Q: What does DD-RSH-CAM with spin-orbit coupling give for ceria (ceric oxide) (on the r2SCAN structure)?
A: The calculated minimum vertical gap between the valence and conduction bands is 5.07 eV.
Experiment gives it a smallest direct gap of 3.37 eV (fluorite, powder, diffuse reflectance).

Task: estimate the r²SCAN0 result for cubic barium metatitanate (Pm-3m, cubic).
Answer: calculated minimum vertical gap between the valence and conduction bands 4.36 eV
Experimentally, it has a band gap of 3.41 eV (thermal gap from high-temperature equilibrium conductivity (above 600 C), conductivity minimum vs PO2).